DFT results

Q: What does HSE06+D3(BJ) give for a 2D form of BrCr2ITe2 [Pmm2] (1 layer thick) (remark: doubtful)?
A: The work function is 5.70 eV.

Q: What does HSE06 give for the (100) CuLaS2 surface [Pnma] (14.3 Å thick film)?
A: The mean distance to the nearest neighbour is 2.437 Å, the distance between the film's outermost nuclei is 12.88 Å and the shortest distance between two atoms is 2.297 Å.

Task: estimate the HSE06 result for cadmium at the magnesium position (CdMg) in Mg2SnTi [P4/mmm] (1 out of 16).
Answer: density of states within about 0.4 eV of the Fermi level 0.423 states/eV per atom

Task: estimate the SCAN+rVV10 result for Ir2Si [Pnma].
Answer: density of states within about 0.4 eV of the Fermi level 0.425 states/eV per atom

Task: estimate the r²SCAN result for the (010) GeSi surface [Cm] (7.9 Å thick hydrogen-passivated film).
Answer: calculated smallest direct gap 1.383 eV

Task: estimate the MACE-MPA-0 (machine-learned potential) result for CoPt2Sc [P4/mmm].
Answer: shear modulus (Hill average) 84.29 GPa, Young's modulus (Hill average) 220.0 GPa, elastic constant C11 264.7 GPa, elastic constant C12 150.5 GPa, elastic constant C13 149.9 GPa and elastic constant C33 262.7 GPa

Task: estimate the PBEsol result for neutral antisite platinum on the nickel sublattice (PtNi) (site 1 of 4) in FeMnNi4Pt2 [Pmm2] (pure-element reservoirs, 32-atom supercell).
Answer: formation energy 0.04 eV

Q: What does PBEsol give for the (110) β-cristobalite-type germania surface [I-42d] (9.0 Å thick film)?
A: The surface energy is 1.51 J/m2.

Q: What does PBEsol give for Br2Cl4Tl2W [C2/m]?
A: The formation energy is -0.86 eV/atom.

Task: estimate the HSE06+D3(BJ) result for the neutral selenium vacancy (VSe) (site 4 of 5) in SSe5Sn2Ta [P3m1] (pure-element reservoirs, 36-atom supercell) (remark: doubtful: it includes the strain energy of another functional's geometry).
Answer: formation energy 1.86 eV

Task: estimate the HSE06 result for neutral antisite aluminum on the indium sublattice (AlIn) (site 1 of 2) in Al3Ga2In2N7 [Cm] (pure-element reservoirs, 28-atom supercell).
Answer: formation energy -3.23 eV

Task: estimate the r2SCANh result for S substituting for Se (next to 1 Se) in LaSe2 [P21/c] (1 in 16).
Answer: calculated widest gap near the Fermi level 1.067 eV and calculated gap between filled and empty levels 1.067 eV
As measured, LaSe2 (P21/c) has a band gap of 1.06 eV (film, optical transmission).

Task: estimate the r²SCAN result for Co4GeMn4Si3 [Pm].
Answer: mean distance from Si to its 9 nearest neighbours 2.425 Å and mean distance from Ge to its 9 nearest neighbours 2.470 Å

Task: estimate the HSE06 result for In4Al4PNAs6 [I-42m].
Answer: calculated band gap 1.02 eV

Task: estimate the WC result for the (010) Ag5Sn surface [Cmmm] (18.1 Å thick film).
Answer: density of states within about 0.2 eV of the Fermi level 0.353 states/eV per atom

Task: estimate the r2SCAN+SOC result for a neutral Ta vacancy in Ta2RuPt [I4/mmm] (32-atom cell, from the pure elements) (remark: doubtful: it includes the strain energy of another functional's geometry).
Answer: formation energy 2.39 eV

Q: What does r²SCAN give for the neutral zinc vacancy (VZn) in Ag10BaZn2 [P-1] (26-atom simulation cell)?
A: The mean outward shift of the defect site's first shell of neighbours is -0.030 Å and the largest shift of a host atom is 0.110 Å.

Q: What does r2SCAN+rVV10 give for iridium at the cobalt position (IrCo) in L21 AlCo2Ta (1 out of 16) (remark: doubtful: it includes the strain energy of another functional's geometry)?
A: The substitution energy is -0.62 eV.

Task: estimate the r²SCAN result for a (11-20)-oriented slab of InS2Sc (~7 Å thick, indexed on the ordered crystal's axes).
Answer: ionization potential 5.10 eV

Task: estimate the HISS result for the (110) AsBaCu surface [I4_1md] (4.7 Å thick film).
Answer: electron affinity 2.44 eV

Q: What does LDA give for arsenic at the nitrogen position (AsN) in GeN2Ti3 [P6_3/mmc] (1 out of 16)?
A: The density of states within about 0.4 eV of the Fermi level is 0.493 states/eV per atom.

Q: What does r²SCAN give for neutral hydrogen in an interstitial position (H_i) in Au8In [C2/m] (27-atom host supercell, In-rich regime)?
A: The formation energy is 0.92 eV.

Q: What does MACE-MPA-0 (machine-learned potential) give for a neutral tungsten interstitial (W_i) in Mo2Se8VW [Pmm2] (pure-element reservoirs, 24-atom supercell) (remark: doubtful: it includes the strain energy of another functional's geometry)?
A: The formation energy is 4.04 eV.

Q: What does r²SCAN give for the (101) Ca4PSn surface [P4/mmm] (8.2 Å thick film)?
A: The mean distance to the nearest neighbour is 3.020 Å, the distance between the film's outermost nuclei is 6.329 Å and the shortest distance between two atoms is 2.933 Å.